Computed values

At the r2SCAN0 level, δ-NbNi$_3$ shows a formation energy of -0.08 eV per atom. When it is measured, the formation enthalpy is -130 kJ/mol, or -0.33 eV per atom (give or take 0.049, by calorimetry). According to r2SCAN+D4, D022 TaPd$_3$ (space group #139) has a volume of 15.1 Å³ per atom. In the lab, TaPd3 (I4/mmm) shows a volume of 15.01 Å³/atom (diffraction). At the r2SCAN+D3 level, weissbergite (thallium antimony sulfide) (space group #2) shows a volume of 26.9 Å³ per atom. Experimentally, it has a volume of 26.66 Å³/atom (diffraction). At the B3LYP level, alpha-germanium selenide (remark: it relaxed far from the starting structure; of the electrons alone, at long wavelengths) shows a refractive index of 2.66 and a birefringence of 0.669. When it is measured, the refractive index is 4.25 (at 589 nm).